1. LaTiTaO6 (lanthanum titanium tantalum oxide) (No. 149): hybrid DFT (HSE06) volume 13 Å³/atom
2. Li2SrCaN2 (lithium strontium calcium nitride) (No. 115): a learned potential, which relaxed it where DFT didn't volume, as a learned potential alone relaxes it 16.57 Å³ per atom, formation energy, as a learned potential alone relaxes it -0.644 eV per atom, energy above rivals, as a learned potential alone relaxes it 5 meV per atom
3. EuMgPd intermetallic (No. 62): DFT (PBE) volume 24 Å³/atom; vs observed: volume = 23.96 Å³/atom (diffraction)
4. KMnI4 (potassium manganese iodide) (No. 43): DFT (PBE) volume 55 Å³/atom
5. orthorhombic BaBr2 (No. 62): hybrid DFT (HSE06) calculated band gap 5.3 eV
6. Cl2Ge (No. 62): rev-vdW-DF2 energy of formation -0.9 eV/atom
7. BrHO3Si2 (No. 146): rev-vdW-DF2 energy of formation -1.9 eV/atom
8. CrNiO5P (No. 15): DFT (r2SCAN) calculated band gap 2.1 eV
9. Fe2RuH6 (iron ruthenium hydride) (No. 139): DFT (r2SCAN) calculated band gap 0.3 eV
10. F3H4NS (No. 1): r2SCAN+rVV10 volume 11 Å³/atom
11. Bi2CuI3O2 (No. 20): r2SCAN+rVV10 volume 25 Å³/atom
12. BaAg2GaS4 (barium silver gallium sulfide) (No. 121): r2SCAN+rVV10 net moment 0.0 μB/atom